First-principles data

wurtzite BeO, at 5 GPa by Tersoff (force field) → atomic volume 7.2 Å3/atom; vs lab value: BeO (P63mc) at ambient pressure: volume = 6.90 Å³/atom (diffraction)
Ca3PCl3 perovskite by PET-MAD-S 1.6+D3(BJ) (machine-learned potential) → atomic volume 25.8 Å3/atom; vs lab value: volume = 26.22 Å³/atom (diffraction)